Nb7P4 (C2/m): theory against experiment

Volume. Calculations give 15.78 Å³/atom with DFT (r2SCAN). Measurements give 15.65 Å³/atom (diffraction).